Computed values

With rev-vdW-DF2, we obtain for Sc6MgZnO2 (Fm-3m) a density of states within about 0.2 eV of the Fermi level of 0.479 states/eV per atom.
Calculations on hexagonal LiO (P63/mmc) (-1.5% uniaxial strain along [1-100]) with HSE06 yield a calculated band gap of 4.60 eV. Experimentally, unstrained LiO (P63/mmc) has an optical gap of 3.0 eV (powder, 295 K, UV/Vis diffuse reflectance).
With WC, we obtain for HfFe5 (F-43m) (-1% biaxial strain in the (001) plane) a calculated band gap of 0.00 eV.
Calculations on TaNbCo5Ni (P4/mmm) with PET-OMat-S (machine-learned potential) yield a shear modulus (Hill average) of 114.2 GPa, a Young's modulus (Hill average) of 290.1 GPa, an elastic constant C11 of 312.6 GPa, an elastic constant C12 of 151.5 GPa, an elastic constant C13 of 164.7 GPa and an elastic constant C33 of 306.4 GPa.
With MN12-L, we obtain for PdNiGe2 (P4mm) a density of states within about 0.2 eV of the Fermi level of 0.254 states/eV per atom and a mean Fermi velocity of 6.803 10⁵ m/s.
With r2SCAN, we obtain for Na2TlPSe4 (I-42m) a volume of 28.3 Å³ per atom.
Calculations on ScIrFeB2 (I-4m2) with LDA (remark: doubtful: it includes the strain energy of another functional's geometry) yield a formation energy of -0.66 eV per atom.
Calculations on Ti4Co3IrBi4 (P-43m) with HSE06 yield a volume of 18.2 Å³ per atom.
Calculations on Ca2Pd2Zn (Immm) (+5.4% shear strain between [010] and [100]) with r2SCAN+D3(BJ) yield a density of states within about 0.2 eV of the Fermi level of 0.392 states/eV per atom, an energy relative to the unstrained cell of 7.231 meV/atom and a shear stress of 2.148 GPa.
With r2SCAN, we obtain for beta-NbPt3 (at 5 GPa) a volume of 15.4 Å³ per atom. In experiments on NbPt3 (P21/m) at ambient pressure, the volume is 15.35 Å³/atom (diffraction).
Calculations on TiNb2AlC2 (P63/mmc) with r2SCAN yield a volume of 13.1 Å³ per atom.
With r2SCAN, we obtain for AlV4Mo5 (P4/mmm) (on the lattice of AlNb4Mo5) a mean distance to the nearest neighbour of 2.753 Å and a mean distance from the V site to its first shell of neighbours of 2.885 Å.
Calculations on RbCrSe2O8 (P-3) with PBEsol+DMFT yield a calculated band gap of 2.89 eV.
With HSE06+D3(BJ), we obtain for C8H10N2O3 (Cc) (at 2 GPa) a calculated band gap of 3.46 eV.
Calculations on LiSe (P63/mmc) with HSE06 yield a volume of 19.3 Å³ per atom.
Calculations on BeLi2F4 (I-42m) with r2SCAN+D3(BJ) yield a hole mass (harmonic mean over directions) of 2.031 m_e.
With MS-B86bl, we obtain for Cs2WI6 (Fm-3m) a formation energy of -0.69 eV per atom.
With HSE06, we obtain for ScTi2AlO6 (R3) (on the lattice of ScTi2VO6) a largest spin moment on one atom of 0.878 μB.
With r2SCAN+D3(BJ), we obtain for ordered HfS0.5Te1.5 (C2/m) (remark: doubtful: the result may have an error that comes from the set-up or the analysis) a longest distance from Hf to its first shell of neighbours of 2.914 Å.
With PET-OMat-S (machine-learned potential), we obtain for CoNi4Cu3 (P2/m) a volume of 11.1 Å³ per atom.
With MS-PBEl, we obtain for Mg5Zr3 (I4/mmm) (-4.5% biaxial strain in the (001) plane, other dimensions held) a density of states within about 0.2 eV of the Fermi level of 0.873 states/eV per atom, an energy relative to the unstrained cell of 38.53 meV/atom and a mean in-plane stress, positive in tension of -6.745 GPa.
With SevenNet-l3i5 (machine-learned potential), we obtain for Ag2UO4 (Cmmm) a formation energy of -1.71 eV per atom.
With SevenNet-l3i5 (machine-learned potential), we obtain for Hf3Ga2 (P4/mbm) a volume of 19.4 Å³ per atom.
Calculations on Co3N2 (I4/mmm) with r2SCAN yield a net magnetic moment of 0.18 μB per atom.
Calculations on Mg3Zr2TaZn3Sn3 (P-1) (P-1 order with 44% unlike pairs) with r2SCAN yield a formation energy of -0.18 eV per atom.
Calculations on Mn2NiIn3 (P4/mmm) with BLYP yield a net magnetic moment of 0.99 μB per atom.
With r2SCAN+D3(BJ), we obtain for C24H15NF6O8S8 (P-1) (remark: doubtful: the cell isn't fully relaxed) a calculated band gap of 0.41 eV.
With PBEsol, we obtain for Cs3O4F (I4/mmm) a density of states within about 0.2 eV of the Fermi level of 1.479 states/eV per atom.
With LDA+U, we obtain for 1T-Sc2CCl2 a mean electron effective mass of 0.45 electron masses.
With MS1, we obtain for ordered Sn0.25Ge0.125Si0.625 (P1) a mean electron effective mass of 0.19 electron masses.
Calculations on CsRb2CdF5 (Immm) (-0.75% biaxial strain in the (100) plane) with HSE06 yield a longest distance from Rb to its first shell of neighbours of 2.946 Å and a strain normal to the (100) plane of 0.429 %.
Calculations on cubic perovskite LaCuO3 with LDA yield a calculated band gap of 0.00 eV.